Simulation summary

r2SCAN meta-GGA run on Sc2ZrNb2Sn2H8 in P4/mmm finished: cell volume per atom = 11.8 Å³/atom
r2SCAN+U run on Rh3VO6 in R3 finished: cell volume per atom = 10.5 Å³/atom
r2SCAN+U run on Cs2TlNiO3 in P-1 finished: cell volume per atom = 23.5 Å³/atom
r2SCAN+U run on FeO in Ama2 finished: cell volume per atom = 11.8 Å³/atom [expt.: FeO (R-3m): volume = 10.05 Å³/atom (10 K, diffraction)]
r2SCAN meta-GGA run on LiCaN in Pca21 finished: cell volume per atom = 14.2 Å³/atom
HSEsol run on MgCd3Te4 in Amm2 finished: cell volume per atom = 33.9 Å³/atom
rev-vdW-DF2 run on PtInSe3 in P-3m1 finished: cell volume per atom = 23.9 Å³/atom
r2SCAN+rVV10 run on WNF in P63mc finished: cell volume per atom = 12.1 Å³/atom